hybrid DFT (HSE06) gives cubic ZnIn2S4 (Fd-3m) a calculated band gap of 2.44 eV. As measured, it has a band gap of 2.0 eV (powder, UV-vis absorption edge).
r²SCAN+rVV10 gives InLaS3SeSr (#26) a calculated band gap of 1.95 eV.
hybrid DFT (HSE06) gives AgTaF6 (P42/mcm) a calculated band gap of 5.52 eV.
hybrid DFT (HSE06) predicts that Pm2Cd3F12 (P-3) (remark: 4f levels left out) has a calculated band gap of 5.76 eV.
GW (G0W0 from HSE06) gives SiTa2Te4 (#2) (start: HSE06) a calculated band gap of 0.30 eV.
hybrid DFT (HSE06) predicts that GaPSZn (#160) has a calculated band gap of 2.78 eV.
DFT (r2SCAN) gives ordered Mg0.25Cd0.25Zn0.5Se (#82) a calculated band gap of 1.95 eV.
evGW0 gives B2Cd3O6 (#2) a calculated band gap of 4.23 eV.
hybrid DFT (HSE06) gives NaBa4SiS4 (I-4) a calculated band gap of 3.05 eV.
hybrid DFT (HSE06) gives CaTe2Tl2 (#166) a calculated band gap of 1.02 eV.
DD-r²SCANH with spin-orbit coupling gives ordered Cd0.5Zn0.5In2Se2S2 (#216) a calculated band gap of 1.93 eV.
DFT (r2SCAN) predicts that hcp Gd (#194) has a calculated band gap of 0.00 eV. As measured, it has a band gap of 0 eV (α, a metal, no gap).